Computed values

At the MACE-MPA-0 (machine-learned potential) level, Co2 Ir1 Ta1 in P4/mmm, tetragonal shows a volume of 13 Å³ per atom.
According to PET-OMat-S (machine-learned potential), Al1 Co2 Ni1 in Pmmm, orthorhombic has a volume of 11 Å³ per atom.
At the CHGNet 0.3.0 (machine-learned potential) level, Th2Zn17-type Th₂Co₁₇ (uniaxial strain ε = -1.5% along [112̄0]) shows a volume of 13 Å³ per atom.
According to PBEsol, Co7 Ge7 Pt1 Si1 in Cm, monoclinic (-2% (010) biaxial strain) has a volume of 13 Å³ per atom.
At the LDA level, Mg2C in Fm-3m shows a volume of 13 Å³ per atom.
At the PBEsol level, C3 Nb2 Ta1 in P3̄m1, trigonal shows a volume of 11 Å³ per atom.
In the lab, Ca3Al2N4 (C2/c) shows a volume of 13.42 Å³/atom (293 K, diffraction). According to PBE, Ca3Al2N4 in C2/c has a volume of 14 Å³ per atom.
According to PBE, Al3 As4 In1 in Pm, monoclinic has a volume of 25 Å³ per atom.
According to r2SCAN+rVV10, Ba2 Ca1 O12 Sr1 Ti4 in I4/mmm, tetragonal (+2% (110) biaxial strain) has a volume of 12 Å³ per atom.
At the PET-OMat-S (machine-learned potential) level, Nb3V2N5 in R-3m shows a volume of 10 Å³ per atom.
Experimentally, unstrained MgTe (P63mc) has a volume of 32.42 Å³/atom (diffraction). According to optB88-vdW, wurtzite magnesium telluride (-0.75% (0001) biaxial strain) has a volume of 34 Å³ per atom.
At the PBE level, FeNi4 in C2/m shows a volume of 11 Å³ per atom.
According to PBEsol, F1 H2 Y1 in P4/mmm, tetragonal (at 3 GPa) has a volume of 18 Å³ per atom.
At the PBE+D3(BJ) level, MoSeTe in P-6m2 shows a volume of 22 Å³ per atom.
At the rev-vdW-DF2 level, Al1 B2 Ga3 N6 in Amm2, orthorhombic shows a volume of 13 Å³ per atom.
As measured, Al4 C5 Zr2 (R3m) has a volume of 11.86 Å³/atom (diffraction). According to LDA, Al4 C5 Zr2 in R3̄m, rhombohedral has a volume of 12 Å³ per atom.
When unstrained SiS2 (I-42d) is measured, the volume is 21.34 Å³/atom (diffraction). At the revPBE+D3(BJ) level, tetragonal SiS2 in I-42d (+0.8% biaxial strain in the (001) plane) (remark: doubtful: it relaxed to a cell whose proportions differ from the given one's by over 8%) shows a volume of 20 Å³ per atom.
At the vdW-DF-cx level, Cl2 Cs1 Rb1 in P3̄m1, trigonal (+3% (0001) biaxial strain) shows a volume of 40 Å³ per atom.
According to PBE+U, Ba4 Ca1 Cr5 O15 in P4/m, tetragonal has a volume of 12 Å³ per atom.
At the PET-OMat-S (machine-learned potential) level, Ce3In in Pm-3m (+1.5% biaxial strain in the (110) plane) shows a volume of 29 Å³ per atom.
According to PBE+D3(BJ), B2 N1 P1 in Pmm2, orthorhombic (at 1.5 GPa) has a volume of 11 Å³ per atom.
In experiments on HgS (P3221) at ambient pressure, the volume is 23.55 Å³/atom (diffraction). At the LAK level, HgS in P3121 (at 1 GPa) shows a volume of 23 Å³ per atom.
According to PBEsol, Ga1 In1 O6 Y2 in P3̄m1, trigonal has a volume of 14 Å³ per atom.
At the r²SCAN level, InB2Sb3 in P3m1 (at 1.5 GPa) shows a volume of 23 Å³ per atom.
At the PBEsol level, In3PSb2 in P3m1 shows a volume of 31 Å³ per atom.
At the r²SCAN level, La1 O6 Ti1 Y2 in P3m1, trigonal shows a volume of 13 Å³ per atom.
At the rev-vdW-DF2 level, B1 N2 Sb1 in P3̄m1, trigonal shows a volume of 14 Å³ per atom.
According to PBEsol, Co6 In1 N2 Sc1 in P4/mmm, tetragonal has a volume of 11 Å³ per atom.
In experiments on unstrained BP (F-43m), the volume is 11.68 Å³/atom (diffraction). According to PET-OMat-S (machine-learned potential), c-boron phosphide (uniaxial strain ε = -1.5% along [111]) has a volume of 12 Å³ per atom.
At the GFN1-xTB (tight binding) level, Al1 As1 In1 P1 in R3m, rhombohedral shows a volume of 24 Å³ per atom.
At the SevenNet-l3i5 (machine-learned potential) level, Bi1 O2 Rb1 in R3̄m, rhombohedral shows a volume of 19 Å³ per atom.
At the PBEsol level, Al1 Ga5 N6 in P3m1, trigonal shows a volume of 11 Å³ per atom.